According to r2SCAN+SOC, Zr2S (P63/mmc) (+1.5% uniaxial strain along [0001]) has a mean atomic volume of 20.6 Å^3/atom.
At the r2SCAN meta-GGA level, ZrLiAg (P4/nmm) shows a mean atomic volume of 18.9 Å^3/atom.
According to r2SCAN meta-GGA, MoZn3 (Pm-3m) has a mean atomic volume of 14.0 Å^3/atom.
At the DFT (PBEsol) level, CrGa (Cmcm) shows a mean atomic volume of 12.8 Å^3/atom. As measured, CrGa (R-3m) has a volume of 13.78 Å³/atom (diffraction).